W₂Mo₂S₅Te₃ (space group Pm), neutral tellurium vacancy (site 2 of 3), 24-atom host supercell / r²SCAN / calculated energy gap between occupied and unoccupied states 0.026 eV
(010)-oriented RhPd₅ surface (space group Cmmm), slab thickness = 11.6 Å / r2SCAN+D3(BJ)-ATM / work function Φ 5.02 eV
(110)-oriented Heusler ScPd₂Sn surface, slab thickness = 4.6 Å / HSE06 / calculated band gap E_g 0.00 eV [experiment: bulk ScPd2Sn (Fm-3m): band gap = 0 eV (a metal, no gap)]
LaPdAlGaGe (space group C2) / r²SCAN / mean bond length at the Al site for 4-fold coordination 2.525 Å
FeRh₂Pt (space group I-4m2) / SevenNet-0 (machine-learned potential) / minimum optical phonon frequency ω_min at the Γ point (imaginary modes negative) 110.5 1/cm
KZrF₅ (space group Immm) / SevenNet-l3i5+D3(BJ) (machine-learned potential) / minimum optical phonon frequency ω_min at the Γ point (imaginary modes negative) 33.50 1/cm
Ba₂Mg₃Zn (space group R-3m) / AM05 / density of states within about 0.4 eV of the Fermi energy 0.881 states/eV per atom
(100)-oriented Zr₂PdGe₂ surface (space group P4/mbm), slab thickness = 13.2 Å / LDA / work function Φ 3.38 eV
Mg₃Nb₆O₁₁ (space group P-3m1), barium on the magnesium site (6-fold site), substituted fraction x = 1/6 / r²SCAN / lattice constant a 6.044 Å / c lattice constant 7.847 Å / ⟨d⟩ from the doped site to its 6 NNs 2.500 Å / lattice volume change on a per-atom basis 4.917 %
Cr₃Rh₅ (space group Amm2) / PBEsol (remark: doubtful) / E_form -0.12 eV atom⁻¹
Ti4NbGe3 (space group I4/mcm), (101) surface, 11.3 Å film / r²SCAN / γ_surf 1.85 J m⁻²
WRh (space group P4/mmm), (110) surface, 9.7 Å film / MS-PBEl (remark: doubtful: it includes the strain energy of another functional's geometry) / γ_surf 3.39 J m⁻²
CuAl₇ (space group P4/mmm), manganese on the copper site, substituted fraction x = 1/8 / LDA / density of states within about 0.4 eV of the Fermi energy 0.386 states/eV per atom / maximum site-projected spin moment 0.000 μ_B
(010)-oriented Rh₅Al surface (space group Cmmm), slab thickness = 11.4 Å / BEEF-vdW / density of states within about 0.2 eV of the Fermi energy 1.178 states/eV per atom
MnRuNiAl (space group F-43m) / r²SCAN / volume per atom 12.7 Å³/atom
Bi₂SbGaTe₆, 2D form / HSEsol / EA 4.82 eV